First-principles data

Y4RuAg3 (space group P4/mmm) was studied in DFT (PBEsol), where its bulk modulus B_0 equals 85 GPa.

Within r2SCAN+rVV10, CdZn2S3 (space group Cmc2_1) is found to have a formation energy from the elements of -0.95 eV/atom.

WPt3 (space group Pm-3m) was studied in HSE03, where its cell volume per atom equals 15.2 Å³ per atom.

B2AsP (space group P3m1) (1 + 1 superlattice) was studied in r2SCAN meta-GGA, where its highest zone-center phonon frequency of the computed cell equals 767.7 cm^-1.

Within r2SCAN meta-GGA, Rh2Ru (space group Immm) is found to have an electronic density of states near the Fermi level (within about 0.2 eV) of 0.920 states/eV per atom, an average Fermi velocity of 4.990 10⁵ m/s, a G_Hill of 190.1 GPa, a Young's modulus (Voigt–Reuss–Hill average) of 471.6 GPa, a polycrystalline Poisson's ratio ν (Hill average) of 0.240 and an isotropic aggregate V_P of 6.693 km s⁻¹.

fluorite CdF2 (space group Fm-3m) was studied in DFT (PBEsol), where its cell volume per atom equals 13.1 Å³ per atom. When it is measured, the volume is 13.03 Å³/atom (diffraction).

VPtGa (space group F-43m) was studied in SCAN, where its cell volume per atom equals 16.3 Å³ per atom.

Li2CaMgCl6 (space group R3) was studied in r2SCAN meta-GGA, where its static relative permittivity equals 8.5.

Within TPSSh, LuScNb2O8 (space group Cm) (on the lattice of LuAlNb2O8) is found to have a theoretical smallest direct gap of 4.837 eV.

Within PET-OMat-S (machine-learned potential), YLa (space group P-6m2) is found to have a single-crystal elastic constant C44 of 13.96 GPa, a polycrystalline Poisson's ratio ν (Hill average) of 0.298, an isotropic aggregate V_P of 2.996 km s⁻¹, a S-wave velocity of the polycrystalline material of 1.608 km s⁻¹ and an elastic-constant Debye temperature T_D of 163.1 K.

Within r2SCAN meta-GGA, HfTi2S5Se (space group P3m1) is found to have a theoretical E_gap of 0.00 eV.

Hf2Pd3Pt3 (space group Fmmm) was studied in optB86b-vdW, where its formation energy from the elements equals -1.02 eV/atom.